Simulation summary

Within DFT-HSE06, Cu<sub>2</sub>SiTe<sub>3</sub> (Cc) is found to have a computed minimum vertical gap between the valence and conduction bands of 0.95 eV.
Within DFT-r2SCAN, LaCoGe (P4/nmm) is found to have a crystal density of 7.07 g cm⁻³, an energy relative to the most stable decomposition products of 39 meV atom⁻¹, a cohesive energy (E<sub>coh</sub>) of 4.78 eV per atom and a DOS(E<sub>F</sub>) of 0.43 per eV per atom.
Ag<sub>2</sub>BeSnSe<sub>4</sub> (I-42m) was studied in r²SCAN+rVV10, where its max. principal κ<sub>L</sub> (300 K, BTE, r2SCAN) equals 1.05 W m⁻¹ K⁻¹.
Within DFT-r2SCAN, La<sub>2</sub>O<sub>2</sub>Te (I4/mmm) is found to have a V/N of 22.5 Å³/atom. Experimentally, La2O2Te (I4/mmm) has a volume of 22.26 Å³/atom (diffraction).
MgHg2Te3 (Imm2) (temperature: 600, bands: hse06, carriers: electrons, doping: 19) was studied in perturbation theory (r²SCAN), where its high-frequency dielectric constant used as input to AMSET equals 9.4.
Within DFT-r2SCAN, InGaTe3 (Cc) is found to have a max. principal κ<sub>L</sub> (300 K, BTE, r2SCAN) of 2.27 W m⁻¹ K⁻¹.
Cs<sub>6</sub>RbAs (C2/c) was studied in DFT-r2SCAN, where its computed VBM–CBM gap equals 0.00 eV.
Within DFT-r2SCAN, hexagonal Al<sub>4</sub>SiC<sub>4</sub> is found to have a clamped-ion permittivity ε<sub>∞</sub> computed with the r2SCAN functional of 7.12.
SnHgCu2Te3S (Cm) was studied in HSEsol, where its V/N equals 27.0 Å³/atom.
Sr<sub>2</sub>YFe<sub>2</sub>AlO<sub>7</sub> (Ima2) was studied in PBEsol+DMFT at 600 K with no U on the anions, paramagnetic, at long wavelengths, where its n(ω→0) from DMFT equals 2.04.
InAlO<sub>3</sub> (P6<sub>3</sub>/mmc) (temperature: 300, grain: 20) was studied in DFT-PBEsol, where its lattice thermal conductivity along the most conductive direction at 300 K from the Boltzmann transport equation with PBEsol equals 28.41 W m⁻¹ K⁻¹, its orientation-averaged κ<sub>ph</sub> at 300 K with all elements monoisotopic, from PBEsol Boltzmann transport equals 27.29 W m⁻¹ K⁻¹, its relative contribution of four-phonon processes to the scattering of heat-carrying modes at 300 K, from the Boltzmann transport equation with the PBEsol functional equals 3.1 %, its Λ<sub>50</sub> (PBEsol phonon BTE, 300 K) equals 103.0 nm, its κ<sub>L</sub> along a at 300 K (PBEsol, phonon BTE) equals 28.41 W m⁻¹ K⁻¹ and its κ<sub>ph</sub>,b (300 K, PBEsol BTE) equals 28.41 W m⁻¹ K⁻¹.
Within DFT-r2SCAN, CaNb<sub>4</sub>O<sub>8</sub> (Cm) is found to have an incompressibility of 177 GPa.
CrB-type ScSi (Cmcm) was studied in DFT-r2SCAN, where its V/N equals 18.1 Å³/atom.
B2 MgTl (Pm-3m) was studied in the bands' velocities (r²SCAN, with PBEsol's spin-orbit correction), where its unscreened plasma frequency ω<sub>p</sub> from the r²SCAN functional equals 8.50 eV.
Mg2GeO4 (Fd-3m) was studied in DFT-r2SCAN, where its crystal density equals 4.39 g cm⁻³, its energy relative to the most stable decomposition products equals -18 meV atom⁻¹ and its cohesive energy (E<sub>coh</sub>) equals 5.23 eV per atom. In the lab, Mg2GeO4 (Fd-3m) shows a density of 4.389 g/cm³ (spinel, single crystal, 298 K).
LaGaOSe2 (Pca21) was studied in DFT-r2SCAN, where its modulus of rigidity (G) equals 33 GPa and its Young's modulus equals 83 GPa.